{"compound": "NiPtH6", "space_group": "R-3", "method": "DFT (r2SCAN)", "volumetric mass density [g/cc]": 7.198, "⟨d_NN⟩ [Å]": 1.608, "cell length a [Å]": 4.338, "c [Å]": 11.04, "⟨d⟩ from the Ni site to its 6 NNs [Å]": 1.599}
{"compound": "Pb5SnS5Se", "space_group": "P3m1", "method": "PET-MAD-S 1.6 (machine-learned potential)", "remark": "without LO-TO splitting", "ω_max(Γ) [cm-1]": 245}
{"compound": "Ti2IrAl3", "space_group": "R-3m", "method": "DFT (r2SCAN)", "remark": "without LO-TO splitting", "ω_max(Γ) [cm-1]": 553}
{"compound": "LiTiRhPb", "space_group": "F-43m", "method": "BLYP", "Poisson's ratio (Hill)": 0.365, "longitudinal sound speed in the polycrystalline material [km/s]": 3.975, "speed of sound (shear waves, polycrystal) [km/s]": 1.833, "Debye characteristic temperature from elastic data [K]": 238.2}
{"compound": "ScMnAsO", "space_group": "P4/nmm", "system": "+1% biaxial strain in the (001) plane", "method": "optB88-vdW", "volume [A^3/atom]": 14.3}
{"compound": "HfAlSi", "space_group": "Fdd2", "method": "DFT-PBEsol", "volume [A^3/atom]": 16.9}
{"compound": "RbK3Na2As2", "space_group": "P3m1", "system": "uniaxial [11-20] strain of -3%", "method": "DFT-PBEsol", "remark": "without LO-TO splitting", "ω_max(Γ) [cm-1]": 177}
{"compound": "cadmium hafnate (CdHfO3)", "space_group": "Cmcm", "method": "BEEF-vdW", "volume [A^3/atom]": 12.7}
{"compound": "La-326 (La3Ni2O6)", "space_group": "I4/mmm", "method": "DFT-PBEsol", "cell length a [Å]": 3.897, "c [Å]": 19.36, "volumetric mass density [g/cc]": 7.116, "⟨d_NN⟩ [Å]": 2.145, "measured": "a = 3.969, c = 19.315 Å (298 K, diffraction)"}
{"compound": "RbCsZnO2", "space_group": "I4mm", "method": "DFT-PBEsol", "volume [A^3/atom]": 24.4}
{"compound": "Sn2Si3C3", "space_group": "Pm", "system": "+0.5% biaxial strain in the (100) plane", "method": "rSCAN", "density of electronic states g(E) within roughly 0.2 eV on either side of the Fermi level [states/eV per atom]": 0.174}
{"compound": "NiIr2", "space_group": "P-3m1", "method": "DFT (LDA)", "volume [A^3/atom]": 12.7}
{"compound": "Al2NP", "space_group": "P3m1", "system": "+1% (0001) biaxial strain, out-of-plane dimension fixed", "method": "r2SCANh", "calculated bandgap [eV]": 0.81}
{"compound": "Ga2Al3Sb5", "space_group": "R3m", "method": "SG4", "E_form [eV atom⁻¹]": -0.04}
{"compound": "PbSnSeS", "space_group": "Pmm2", "system": "+3% isotropic strain within the (100) plane", "method": "DFT (r2SCAN)", "remark": "without LO-TO splitting", "ω_max(Γ) [cm-1]": 217}
{"compound": "SrCaPd2Zn", "space_group": "Imm2", "method": "r2SCAN+rVV10", "volume [A^3/atom]": 22.2}